Computed values

* monoclinic BiCsGeS<sub>4</sub> [No. 14]: r²SCAN+rVV10 volume 28.3 Å³/atom [expt.: volume = 28.72 Å³/atom (153 K, diffraction)]
* Y2In [P63/mmc]: r2SCAN meta-GGA formation energy -0.50 eV/atom
* orthorhombic PtPd<sub>2</sub>Nb [No. 59]: r2SCAN meta-GGA density 13.47 g/cm³, energy above competing phases 6 meV/atom, cohesive energy 5.63 eV/atom, states at Fermi level 0.54 per eV per atom
* trigonal barium metatantalate [No. 162]: HSEsol volume 15.3 Å³/atom
* hexagonal InAcCa [No. 194], (10-12)-oriented surface: DFT (PBEsol) work function 3.19 eV
* rhombohedral Zr<sub>7</sub>Ba<sub>2</sub>O<sub>16</sub> [No. 148]: r²SCAN+rVV10 formation energy -3.71 eV/atom
* hexagonal Al<sub>2</sub>Pt<sub>3</sub>Ce [No. 191]: r2SCAN meta-GGA volume 17.9 Å³/atom [expt.: volume = 17.75 Å³/atom (diffraction)]
* tetragonal InReZr<sub>2</sub> [No. 123]: r²SCAN, at 300 K with vibrations volume at 300 K with vibrations by r2SCAN 20.17 Å³ per atom